1. As1 In1 (space group R3m, No. 160): PBE V/N 24.4 Å^3/atom [measured: As1 In1 (F-43m): volume = 27.79 Å³/atom (diffraction)]
2. double perovskite Ca2ScTaO6: r2SCAN modulus of rigidity 98.1 GPa, Young's modulus of elasticity 247 GPa
3. Cr2 I6 Mn1 (space group Pnnm, No. 58): r2SCAN+U+rVV10 formation energy from the elements -0.61 eV/atom
4. IrTeBr (space group Pmmn): r2SCAN+D4 V/N 25.6 Å^3/atom
5. Bi1 K1 O2 (space group C2/c, No. 15): r2SCAN+rVV10 density 6.31 g/cm^3, decomposition energy ΔEd (compound minus competing phases) -58 meV per atom, E_coh per atom 3.84 eV/atom
6. Ba1 I3 Li1 (space group Imma, No. 74): r2SCAN+rVV10 density 4.74 g/cm^3, decomposition energy ΔEd (compound minus competing phases) 61 meV per atom, E_coh per atom 3.38 eV/atom
7. Nb1 O3 Rb1 (space group Cmcm, No. 63): r2SCAN theoretical min. direct gap 4.78 eV
8. H1 K1 (space group Fm-3m, No. 225): r2SCAN V/N 22.6 Å^3/atom [measured: volume = 23.15 Å³/atom (diffraction)]
9. LaSI (space group P63mc): r2SCAN+D4 density 4.42 g/cm^3 [measured: LaSI (orthorhombic, Pbca): density = 5.18 g/cm³ (X-ray density)]
10. perovskite-type CdVO3: r2SCAN density 6.65 g/cm^3, E_coh per atom 4.94 eV/atom, N(EF) 0.257 per eV per atom
11. Cs3AuGe4 (space group Pmmn): HSE06 theoretical min. direct gap 1.43 eV
12. Cl3 Cr1 K1 (space group Pnma, No. 62): PBE theoretical bandgap energy 0.36 eV
13. B2 O6 Pb1 Zr1 (space group R32, No. 155): r2SCAN formation energy from the elements -2.66 eV/atom
14. Cl15 Li11 Mn2 (space group Immm, No. 71): r2SCAN+U+rVV10 V/N 18.1 Å^3/atom
15. Ga1 I3 Si1 (space group P2_1/m, No. 11): r2SCAN+rVV10 net magnetization 0.00 μB per atom
16. Ga5 Mn1 Sc1 (space group P4/mmm, No. 123): r2SCAN density 6.34 g/cm^3, E_coh per atom 3.42 eV/atom, N(EF) 0.35 per eV per atom